First-principles data

- Zn₆As₂PBr₃ (P1): GGA-PBEsol heat of formation -0.36 eV per atom
- CuGaI₄ (C2/m): r²SCAN (remark: doubtful: it includes the strain energy of another functional's geometry) heat of formation -0.47 eV per atom
- LaZnSbO (P4/nmm), (100) surface, 4.2 Å film: r²SCAN VBM depth below vacuum 3.68 eV
- ordered AlP₀.₆As₀.₄ (R3m): GGA-PBEsol lowest zone-centre optic mode frequency (negative when imaginary) 58.01 cm-1
- β-silicon nitride (P6₃/m), carbon atom occupying a nitrogen lattice site (site 1 of 2), 1 in 24: GGA-PBE net spin magnetic moment per cell 0.999 μ_B, largest local spin magnetic moment μ_spin 0.356 μ_B
- SrSnP (P4/nmm), (100) surface, 4.3 Å film: LDA DOS near E_F (about ±0.2 eV) 0.340 states/eV per atom
- In₂CuIrSn₂ (R3̄m): LDA heat of formation -0.13 eV per atom
- indium monoselenide (R3m), freestanding sheet, 2 layers: PBE+D3(BJ) VBM depth below vacuum 5.63 eV
- Mg₅In (P6̄2m), neutral native indium interstitial, 36-atom cell: r²SCAN DOS near E_F (about ±0.4 eV) 0.371 states/eV per atom
- L12 NbZn₃, neutral zinc vacancy, 32-atom cell: LDA DOS near E_F (about ±0.4 eV) 0.444 states/eV per atom
- B1 scandium nitride, (110) slab, 16.0 Å film: r2SCAN+rVV10 (remark: doubtful: it includes the strain energy of another functional's geometry) E_surf 3.20 J m-2
- Bi2Al4O9 (Pbam), neutral Al vacancy (6-fold site), 30-atom cell: GGA-PBEsol (remark: doubtful: the moment doesn't fit the electron count, so bands are partly filled on this k-mesh) net spin magnetic moment per cell 2.692 μ_B, largest local spin magnetic moment μ_spin 0.444 μ_B
- MnC₂O₆ (P2₁/c), freestanding sheet, 2 layers: PBE+D3(BJ) largest local spin magnetic moment μ_spin 2.893 μ_B
- cadmium sulphide (P6₃/mmc), (112̄0) slab, 11.5 Å film: GGA-PBEsol calculated minimum direct energy gap 1.166 eV; vs experiment: bulk CdS (hexagonal, P63mc): band gap = 2.42 eV
- Lu₂TaNbO₈ (Immm): HSE06@PBE calculated band gap 4.41 eV
- ordered PdGe₀.₅Si₀.₅ (Pmn2₁), (100) slab, 3.4 Å film: GGA-PBEsol E_surf 1.32 J m-2
- BVS₄ (I4̄): GGA-PBE (remark: doubtful) harmonic mean of the directional hole effective masses 1.236 mₑ
- hexagonal LiO (P63/mmc): PBE+D3(BJ) heat of formation -1.50 eV per atom; vs experiment: formation enthalpy = -636 kJ/mol for Li2O2 (298 K)
- diiron silicide (I4/mmm), (001) slab, 17.6 Å film: LDA DOS near E_F (about ±0.2 eV) 0.935 states/eV per atom, spin polarization P close to the Fermi level -10.66 %, largest local spin magnetic moment μ_spin 2.241 μ_B
- α-cristobalite-like CO2 (P41212): r²SCAN V/N 7.5 A^3/atom; vs experiment: CO2 (Pa-3): volume = 14.82 Å³/atom (150 K, diffraction)
- ordered Si₀.₅Sn₀.₂₅Ge₀.₂₅ (P4̄m2): GGA-PBEsol arithmetic mean of the Voigt and Reuss shear moduli 45.37 GPa, Hill-averaged Young's modulus 111.8 GPa, energy relative to the composition-weighted average of SiSn and SiGe in their F4̄3m forms 34.15 meV atom⁻¹, Poisson's ratio (Voigt–Reuss–Hill average) 0.232, speed of sound (longitudinal, polycrystalline) 5.512 km s⁻¹, shear sound speed (polycrystalline) 3.256 km s⁻¹
- 3R-niobium diselenide, freestanding sheet, 4 layers: rev-vdW-DF2 vacuum work function 5.75 eV; vs experiment: NbSe2 (P63/mmc): work function = 5.9 eV
- In3AlP4 (P3m1), (11-20) surface, 6.1 Å film: GGA-PBEsol calculated minimum direct energy gap 1.196 eV; vs experiment: In3AlP4 (alloy, P63mc): band gap = 2.05 eV (nanostructure, 300 K, cathodoluminescence)
- silicon disulfide (Pa3̄), (001) slab, 8.5 Å film: revPBE (remark: doubtful: the cells may differ in a second way, such as a distortion that only some of them made, so their differences needn't come from the stated change) electron affinity 3.47 eV